Sr4As2N (No. 139) | DFT-PBEsol | calculated band gap 0.0 eV
copper gold oxide (CuAuO2) (No. 166) | DFT-PBEsol | calculated band gap 0.0 eV
NiCu (I41/amd), on the lattice of AuCu | r²SCAN+rVV10 | calculated band gap 0.0 eV
Sr2AgLi2NaS4 (No. 8) | DFT-r2SCAN | calculated band gap 2.8 eV
MgPb4S3Se2 (No. 107) | WC | calculated band gap 0.7 eV
hafnium monosulfide (No. 109) | DFT (LDA) | calculated band gap 0.0 eV
TiSi2C3 (No. 156) | DFT-r2SCAN | calculated band gap 1.1 eV
Cu2BaGeS3Se (No. 1) | r²SCAN0 | calculated band gap 2.8 eV
Ir3Mn3Mo3SiGe2 (No. 44) | DFT-PBEsol (remark: doubtful) | calculated band gap 0.0 eV
silver thiogallate (No. 156) | DFT-HSE06 | calculated band gap 1.8 eV; vs experiment: AgGaS2 (chalcopyrite, I-42d): band gap = 2.76 eV
InB5P3Sb3 (No. 156) | DFT (LDA) | calculated band gap 0.0 eV
ordered Al1.5Ga0.5Te3 (No. 1) | DFT-HSE06 | calculated band gap 1.2 eV
Bi2Al3SbO6 (No. 12) | HISS | calculated band gap 0.0 eV
tantalum titanium nitride (TaTiN2) (No. 36), at the lattice parameters of TaWN2 | DFT-r2SCAN | calculated band gap 0.0 eV
ZrNbV2N4 (Pmm2) | TM | calculated band gap 0.0 eV
SrAu2GaSn intermetallic (No. 119) | DFT-HSE06 | calculated band gap 0.0 eV
MgCaAsCl (No. 166), at a pressure of 6 GPa | r²SCAN+D3(BJ) | calculated band gap 2.3 eV
Ge3STe2 (Cm) | LC-ωPBE | calculated band gap 4.1 eV
copper tantalum niobium oxide (Cu4Ta3NbO12) (No. 5) | DFT-HSE06 | calculated band gap 2.8 eV
NbSrNO2 (No. 108), under uniaxial strain of -0.5% in the [110] direction | DFT-HSE06 | calculated band gap 2.8 eV; vs experiment: unstrained NbSrNO2 (perovskite, I4/mcm): band gap = 1.8 eV (powder, UV-vis diffuse reflectance spectroscopy)
lead zinc tin telluride (PbZnSnTe3) (No. 44), at the lattice parameters of PbCdSnTe3 | DFT-HSE06 | calculated band gap 0.0 eV
Ge5SSeTe3 (No. 8), biaxial ε∥ = -1%, (001) plane | DFT-HSE06 | calculated band gap 0.8 eV
lautite (CuAsS) (Pnma) | DFT-r2SCAN | calculated band gap 0.0 eV
Ge9C (No. 160), under uniaxial strain of +0.8% in the [0001] direction | DFT (LDA) | calculated band gap 0.0 eV
KNaAg2Se2 (P-3m1) | TPSSh | calculated band gap 0.7 eV
manganese aluminum germanide (Mn2AlGe) (No. 107) | DFT-HSE06 | calculated band gap 0.0 eV
strontium orthogermanate (No. 11), at a pressure of 4 GPa | DFT-PBEsol | calculated band gap 3.9 eV
FeB-type manganese monoboride (No. 62), +2% (100) biaxial strain, out-of-plane dimension fixed | r²SCAN+rVV10 | calculated band gap 0.0 eV; vs experiment: unstrained MnB (Pnma): band gap = 0 eV (a metal, no gap)
aluminium niobate (No. 216) | r²SCANh | calculated band gap 6.5 eV
copper gallium tin selenide (CuGaSnSe4) (No. 82), at the lattice parameters of CuAlSnSe4 | DFT-HSE06 | calculated band gap 1.6 eV; vs experiment: unstrained CuGaSnSe4 (tetragonal): band gap = 1.42 eV
Li2O (Pnma), +2.4% biaxial strain in the (001) plane, other dimensions held | vdW-DF3-opt1 | calculated band gap 5.4 eV; vs experiment: unstrained Li2O (Fm-3m): band gap = 8.0 eV
Br4I3Cl (No. 44) | DFT (LDA) | calculated band gap 0.9 eV